Computed values

Task: estimate the LAK result for GaO (space group Imm2) (-1% uniaxial strain along [010]).
Answer: average volume per atom 15.8 Å³ per atom

Task: estimate the r²SCAN+rVV10 result for Mg3ZnGe2O8 (space group P-3m1).
Answer: average volume per atom 10.9 Å³ per atom

Q: What does PET-OMAD-S (machine-learned potential) give for Mo2Nb3 (space group I4/mmm, tetragonal)?
A: The average volume per atom is 16.5 Å³ per atom.

Task: estimate the r²SCAN+rVV10 result for Al3NiRu4Ti2 (space group P4mm, tetragonal).
Answer: average volume per atom 13.4 Å³ per atom

Q: What does optPBE-vdW give for Y2PdAg (space group P4/mmm) (-2% biaxial strain in the (110) plane)?
A: The average volume per atom is 22.5 Å³ per atom.

Q: What does r2SCAN give for CuAgRuTa (space group Pmmm, orthorhombic)?
A: The average volume per atom is 14.9 Å³ per atom.

Task: estimate the PBE0 result for ZrSc2MgN4 (space group I-42m, tetragonal).
Answer: average volume per atom 14.3 Å³ per atom

Q: What does PBEsol give for Ti5Te (space group Cmmm, orthorhombic)?
A: The average volume per atom is 17.1 Å³ per atom.

Task: estimate the LDA+U result for Pb2AlYMg (space group P3m1, trigonal).
Answer: average volume per atom 26.2 Å³ per atom

Task: estimate the MS1 result for Zn2SrO3 (space group Immm, orthorhombic).
Answer: average volume per atom 12.6 Å³ per atom

Task: estimate the r²SCAN+D3(BJ) result for K2SiP2 (space group Ibam).
Answer: average volume per atom 26.4 Å³ per atom

Task: estimate the HSE06 result for Cu2Mg2Sr3As4 (space group P-3m1, trigonal).
Answer: average volume per atom 23.6 Å³ per atom

Q: What does r²SCAN-L give for LaNiGe2Sn (space group I4mm, tetragonal)?
A: The average volume per atom is 20.8 Å³ per atom.

Q: What does r2SCAN give for HfZr2C3 (space group P3m1)?
A: The average volume per atom is 16.3 Å³ per atom.

Task: estimate the PBEsol+U result for NbTiPb2O6 (space group P4/mmm, tetragonal).
Answer: average volume per atom 12.7 Å³ per atom

Q: What does optPBE-vdW give for MgSbAs (space group Pna21)?
A: The average volume per atom is 32.0 Å³ per atom.

Q: What does LDA give for ZnRhCuTa (space group I-4m2, tetragonal) (remark: doubtful: it relaxed to a cell whose proportions differ from the given one's by over 8%)?
A: The average volume per atom is 13.7 Å³ per atom.

Q: What does HSE06 give for zinc telluride (ZnTe) (space group I4/m, tetragonal)?
A: The average volume per atom is 34.5 Å³ per atom.
In experiments on ZnTe (F-43m), the volume is 28.22 Å³/atom (diffraction).

Task: estimate the PBEsol result for Na3AuTe2 (space group R-3c).
Answer: average volume per atom 30.6 Å³ per atom

Q: What does AM05 give for Rh4MgCa3N4 (space group I-42m, tetragonal)?
A: The average volume per atom is 15.1 Å³ per atom.

Q: What does r²SCAN+SOC give for TiZnSb (space group P4/nmm)?
A: The average volume per atom is 19.3 Å³ per atom.

Task: estimate the PBEsol result for InBiLaS4Cl (space group Cm, monoclinic).
Answer: average volume per atom 22.9 Å³ per atom

Task: estimate the PET-MAD-S 1.6 (machine-learned potential) result for Pt2YSc (space group Amm2, orthorhombic).
Answer: average volume per atom 20.4 Å³ per atom

Q: What does r²SCAN+rVV10 give for ordered ZnS0.5Te0.5 (space group R3m, rhombohedral)?
A: The average volume per atom is 23.6 Å³ per atom.

Task: estimate the PET-OMat-S (machine-learned potential) result for Ga4In2AuAgLa2 (space group C2, monoclinic) (biaxially strained by -1.6% in the (001) plane).
Answer: average volume per atom 22.4 Å³ per atom

Q: What does r2SCAN give for Pt5Ta (space group C2/m, monoclinic) (biaxially strained by -1.5% in the (001) plane)?
A: The average volume per atom is 15.3 Å³ per atom.

Task: estimate the r²SCAN-L result for Sc4SiSe3 (space group I4/mmm, tetragonal).
Answer: average volume per atom 20.4 Å³ per atom

Task: estimate the r²SCAN+rVV10 result for MoNbZr2N4 (space group Pmm2, orthorhombic).
Answer: average volume per atom 11.2 Å³ per atom

Q: What does SCAN give for ruthenium monoboride (RuB) (space group P-6m2, hexagonal) (biaxially strained by -2% in the (10-10) plane)?
A: The average volume per atom is 9.7 Å³ per atom.

Q: What does r²SCAN+rVV10 give for rhombohedral graphite (carbon) (at a pressure of 2 GPa)?
A: The average volume per atom is 8.3 Å³ per atom.
Experiment gives C (R-3m) at ambient pressure a volume of 8.74 Å³/atom (diffraction).

Task: estimate the TPSS result for MoTiN2 (space group P312, trigonal).
Answer: average volume per atom 9.9 Å³ per atom

Task: estimate the PBEsol result for aluminum tetraoxycarbide (Al4CO4) (space group Cmc2_1, orthorhombic) (under uniaxial strain of +2% in the [010] direction).
Answer: average volume per atom 12.6 Å³ per atom
As measured, unstrained Al4CO4 (Cmc21) has a volume of 12.46 Å³/atom (diffraction).